Q: What does LDA give for SnGe2Si5 in Pmm2?
A: The calculated band gap is 0.20 eV.

Q: What does HSE12s+SOC give for Hf2Ge in I4/mcm, no. 140 (+1.5% uniaxial strain along [001], other dimensions held)?
A: The calculated band gap is 0.00 eV.
In the lab, unstrained Hf2Ge (I4/mcm) shows a band gap of 0 eV (metallic, no gap).